When a hydrogen interstitial defect in BiInWO6 (Pca21) is calculated with the study of a defect in DD-RSH-CAM (with r2SCAN+rVV10's lattice and size correction), the defect's acceptor level by DD-RSH-CAM, above the valence-band top is 3.96 eV.

When the (113) Ac3Cu4Si4 surface (P-4m2) is calculated with r²SCAN, the surface energy is 1.15 J/m².

When pyrochlore yttrium dititanate (Fd-3m) is calculated with r²SCAN, the hole self-trapping energy is 0.41 eV and the depth of the self-trapped hole's level is 1.44 eV.

When Zn4Be6Ge3Si7N20 (Pm) (carriers: electrons) is calculated with HSE06, the electron mass in HSE06, in the lightest direction is 0.38 mₑ, the electron mass in HSE06, in the heaviest direction is 0.65 mₑ, the density-of-states mass of the electrons in HSE06 is 0.42 mₑ, the assured density-of-states mass of the electrons in HSE06 is 0.42 mₑ, the complexity factor of the electrons in HSE06 is 0.9 and the assured complexity factor of the electrons in HSE06 is 0.9.

When BaCa7Mn15BeP16 (P3m1) is calculated with r²SCAN, the largest atomic moment is 3.95 μB and the lead of parallel spins over the best other order is -386 meV per magnetic atom.

As measured, ZnGeN2 (Pna21) has a volume of 11.40 Å³/atom (diffraction). When zinc germanium dinitride (ZnGeN2) (Pmc21) is calculated with r²SCAN, the volume is 11.3 Å³ per atom.

We ran r²SCAN on SrY2Zr6N9 (P-3m1) and found that its surface energy of the lowest termination of the easiest face is 1.22 J/m² and its work function of the lowest termination of the easiest face is 3.15 eV.

We ran r²SCAN on Ca6Zr7Ti(BO3)14 (R-3) (remark: the magnetic order is undecided) and found that its largest atomic moment is 1.44 μB, its magnetisation is 0.03 T and its lead of parallel spins over the best other order is 0.0 meV per magnetic atom.

When Ti3CuAu2 (Pmma) is calculated with r²SCAN, the shear modulus is 50 GPa and the Young's modulus is 135 GPa.

We ran r2SCAN+rVV10 on La2PbBi (Pmmn) and found that its shear modulus is 27 GPa and its Young's modulus is 69 GPa.

When GaAsO3 (C2/c) is calculated with r2SCAN+rVV10, the net magnetic moment is 0.00 μB per atom.

We ran r²SCAN on VNi3 (P21/m) and found that its density is 8.68 g/cm³, its energy above competing phases is -46 meV/atom, its cohesive energy is 4.88 eV/atom and its states at Fermi level is 0.64 per eV per atom.

When Ag2CrS2F (P-3m1) is calculated with r²SCAN, the formation energy is -0.86 eV per atom.

We ran r2SCAN+rVV10 on Ba24Th7TiS56 (Amm2) and found that its volume is 27.9 Å³ per atom.

When CrZn12 (Im-3) (no spin) is calculated with r²SCAN, the shear modulus is 17.8 GPa and the Young's modulus is 50.2 GPa.

We ran r²SCAN on MgGeS2 (R-3m) and found that its net magnetic moment is 0.00 μB per atom.